Simulation summary

formula, space group, system, theory, remark, result, lab value
AlIn4P4Sb, Imm2, at 1 gigapascals, MGGAC, doubtful, imaginary part of the refractive index at 589 nm 0.120, -
Bi3AuO6, P2/m, -, PBEsol+U, doubtful, directionally averaged hole effective mass (harmonic mean) 1.637 m_0, -
SnCd2Se3S, Cm, "Cm-ordered, unlike-pair fraction 50%", HSE06, -, E_form -0.53 eV per atom, -
SnCr3, Pm-3n, -, PET-OMat-S (machine-learned potential), -, GH 81.00 GPa; Hill Young's modulus EH 215.4 GPa; C11 341.2 GPa; C12 144.9 GPa; C44 71.24 GPa; Poisson's ratio (Hill) 0.329, -
HfSn2S3Se3, R3, -, rev-vdW-DF2, -, calculated Eg 0.30 eV, -
Al4Hf2Y, I4/mmm, -0.8% biaxial strain parallel to (001), HSE06, -, DOS near EF (about ±0.2 eV) 0.537 states/eV per atom, -
Mo3TaSe6Te2, Cm, -, r²SCAN+D3(BJ), -, a-axis lattice constant 27.12 Å; lattice constant b 3.397 Å; c lattice constant 5.884 Å; ρ_calc 7.505 g/cc; average nearest-neighbor distance 2.571 Å; angle β between the conventional lattice vectors a and c 102.1 °, -
Cu3Se2, R32, +2.4% biaxial strain parallel to (0001), PET-OMAD-S (machine-learned potential), -, E_strain 4.726 meV per atom; mean in-plane stress (negative in compression) 1.979 GPa, -
Na4ZnMgSi2Se8, Amm2, at 2 gigapascals, r2SCAN, -, CBM effective mass 0.24 m_0, -
Be4MgSSe4, R3m, +3% biaxial strain parallel to (10-10), HSE06, -, calculated lowest direct bandgap 3.381 eV, -
V5AgC2, Immm, -, r2SCAN, -, DOS near EF (about ±0.2 eV) 0.571 states/eV per atom, -
Bi2Hf6P, P-62m, -, PBEsol, -, E_form -0.49 eV per atom, -
wurtzite GaAs, P63mc, +3% biaxial strain in the (11-20) plane, MS2, doubtful: the gap is so narrow that the bands may be inverted, CBM effective mass 0.03 m_0, unstrained GaAs (F-43m): electron mass 0.066 m_e
TiCoScSi2, C2/m, -, r2SCAN, -, shortest bond length from Co to its first coordination sphere 2.220 Å; distance from cobalt to the furthest atom in its first coordination sphere 2.345 Å, -
ZnCu2MgO4, C2, -, r²SCAN-L, doubtful: it includes the strain energy of another functional's geometry, energy measured from that of the Pmm2 ordering with an unlike-pair fraction of 100% 10.55 meV per atom, -
RbBiV2O6, I-42m, -, r2SCAN, -, net magnetic moment μ 0.20 μB/atom, -
GaMnZrC, P-6m2, -, TASK, -, calculated Eg 0.00 eV, -
Mg3BeZn2S6, Cm, -, PBEsol, -, directionally averaged hole effective mass (harmonic mean) 0.721 m_0, -
K2O, Pnma, -, BEEF-vdW, -, K0 22 GPa, -
Pd3Y2Zn, P4/mmm, -, HSE06, without LO-TO splitting, highest optical phonon frequency at Γ 181 cm-1, -
Nb2C, P-3m1, -, rev-vdW-DF2, doubtful, average vF 2.756 10⁵ m/s, -
SnCd3Se4, I4/mmm, -3% biaxial strain in the (001) plane, r2SCAN, -, strain perpendicular to the (001) plane 2.204 %, -
CdBe4S3Te2, Imm2, +3.38% shear strain between [001] and [100], M06-SX, -, calculated lowest direct bandgap 2.205 eV, -
PdPtCo2, P4/mmm, -, r2SCAN, without LO-TO splitting, highest optical phonon frequency at Γ 255 cm-1, -
Sr3Pb5O8, I4mm, -, r2SCAN, -, ρ_calc 7.854 g/cc; average nearest-neighbor distance 2.325 Å; a-axis lattice constant 8.439 Å; c lattice constant 8.471 Å; mean Sr-site bond distance (CN = 4) 2.458 Å, -
Tl2TaTi3C2, P3m1, -, HSE06, -, minimum optical phonon frequency ω_min at the Γ point (imaginary modes negative) 46.39 cm-1, -
V4C2InSn, P-6m2, -, HSE06, without LO-TO splitting, highest optical phonon frequency at Γ 673 cm-1, -
PbZnRh4Sc2, R-3m, -, PBEsol, -, DOS near EF (about ±0.2 eV) 0.231 states/eV per atom; GH 72.71 GPa; Hill Young's modulus EH 190.7 GPa; C11 276.3 GPa; C12 120.9 GPa; C13 111.3 GPa, -
AuV2, C2/m, -, LDA, -, DOS near EF (about ±0.2 eV) 1.009 states/eV per atom, -
Hf3ScP2, P-4m2, on the lattice of Hf3ScAs2, r2SCAN, -, average nearest-neighbor distance 2.765 Å; mean P-site bond distance (CN = 9) 2.811 Å, -
HfFeIr2, P4/mmm, -, PBEsol, -, net magnetic moment μ 0.46 μB/atom, -
GaCoFeV, P42/mmc, -, r2SCAN, -, average volume per atom 11.5 Å³ per atom, -